| Crystal | Symmetry | Case | experimental value | Theory | Result |
|---|---|---|---|---|---|
| orthorhombic ZrTa3N6(130) surface | Pmc21 | - | - | r2SCAN | work function Φ 4.21 eV |
| cubic ZnHfF6 | Fm-3m | - | - | r2SCAN+rVV10 | DOS effective mass of electrons mde 0.59 mₑ; hole density-of-states effective mass 13.35 mₑ; smallest splitting between the lowest and next conduction bands near the conduction band minimum 0.86 eV; electron effective mass in the lightest direction 0.59 mₑ; effective electron mass mn* in the direction of largest mass 0.59 mₑ; energy of the lowest opposite-spin conduction state above the conduction band minimum 0.00 eV |
| trigonal KPt2Se3 | P-3m1 | - | - | r2SCAN | density 7.05 g/cc; energy relative to competing phases -54 meV/atom; cohesive energy 4.05 eV atom⁻¹ |
| monoclinic ordered Sr0.75Ca0.25TiO3 | C2 | - | - | HSE06 | calculated band gap 3.61 eV |
| rhombohedral ZrTa2C2(01-18) surface | R-3m | - | - | r2SCAN | specific surface energy 2.60 J m-2 |
| orthorhombic CuHg2AlTe4 | Pmn21 | - | - | the study of doping limits (r2SCAN+rVV10, against HSE06's band edges) | n-type Fermi-level limit below EC 0.419 eV; p-type doping limit above the VBM 0.03 eV |
| rhombohedral SrNi4O8 | R-3m | - | - | HSE06 | calculated minimum direct energy gap 1.71 eV; density 4.54 g/cc; energy relative to competing phases 99 meV/atom |
| Ca2Nd2FeNb3O14 | P2/c | - | - | r2SCAN+U | K0 168 GPa |
| tetragonal Ga2MoO6 | P42/mnm | interstitial F (F_i) | - | r2SCAN | F-induced change in net cell magnetic moment (one atom added) 0.93 Bohr magnetons |
| monoclinic ordered GeTe0.5Se0.5 | Pm | interstitial O (O_i) | - | the study of a defect (r2SCAN+rVV10, against HSE06's band edges) | E_form (mid-gap Fermi level, growth conditions favoring the defect) 0.98 eV; formation energy of the interstitial with the Fermi level at midgap, referenced to the pure element -1.84 eV |
| orthorhombic CuIn3P2Te2 | Fmm2 | - | - | HSE06 | calculated minimum direct energy gap 0.89 eV; calculated Eg (with SOC) 0.76 eV |
| orthorhombic Sc4Ni3Si(001) surface | Pmm2 | without spin polarization | - | r2SCAN | specific surface energy 1.09 J m-2 |
| tetragonal Cu4HfTe4 | I-42m | - | - | r2SCAN+rVV10 | E_f -0.33 eV atom⁻¹ |
| A15 Mo3Ga | Pm-3n | - | volume 15.05 Å³/atom (2 K, diffraction) | r2SCAN | V/N 15.1 Å³ per atom |
| Co8InB15O32 | P1 | - | - | r2SCAN+U | magnetic moment 0.00 Bohr magnetons per atom |
| orthorhombic cobalt metasilicate | Pbca | - | - | r2SCAN | site magnetic moment (max.) 2.60 Bohr magnetons; magnetization 0.00 T; FM stabilisation energy against the most favourable competing order -3 meV per magnetic atom |